Q: What does DFT (r2SCAN) give for K₂SrZn₂O₄ in C2/m, monoclinic?
A: The average volume per atom is 16.9 A^3/atom.

Q: What does DFT (r2SCAN) give for Ti₅B₂Te in I4/mcm, tetragonal?
A: The average volume per atom is 14.4 A^3/atom.

Task: estimate the DFT (r2SCAN) result for Sc₅CS₅ in C2/m, monoclinic.
Answer: average volume per atom 18.1 A^3/atom

Task: estimate the DFT (r2SCAN) result for LaMnSi₂ in P2₁/m, monoclinic.
Answer: average volume per atom 19.5 A^3/atom
When LaMnSi2 (Cmcm) is measured, the volume is 18.86 Å³/atom (293 K, diffraction).

Q: What does r²SCAN+rVV10 give for Tl₄SmDy₃S₈ in R3̄m, rhombohedral?
A: The average volume per atom is 25.9 A^3/atom.

Task: estimate the DFT (r2SCAN) result for Al₂(AsO₄)(OH)₃ in C2/m, monoclinic.
Answer: average volume per atom 10.2 A^3/atom

Task: estimate the DFT (r2SCAN) result for ScPd₂Ag in P4/mmm, tetragonal.
Answer: average volume per atom 16.7 A^3/atom

Task: estimate the r²SCAN+rVV10 result for K3TeCl in P21/m.
Answer: average volume per atom 38.9 A^3/atom

Q: What does DFT (r2SCAN) give for Hg2Mo5O16 in P2/c?
A: The average volume per atom is 14.8 A^3/atom.

Q: What does r²SCAN+rVV10 give for Cs₂PaSe₃ in C2/m, monoclinic?
A: The average volume per atom is 36.6 A^3/atom.

Q: What does r²SCAN+U give for CaLa₂Mn₃O₉ in P3̄c1, trigonal?
A: The average volume per atom is 11.5 A^3/atom.

Task: estimate the DFT (r2SCAN) result for Sr₂NiZn₂As₃ in P6₃/mmc, hexagonal.
Answer: average volume per atom 22.0 A^3/atom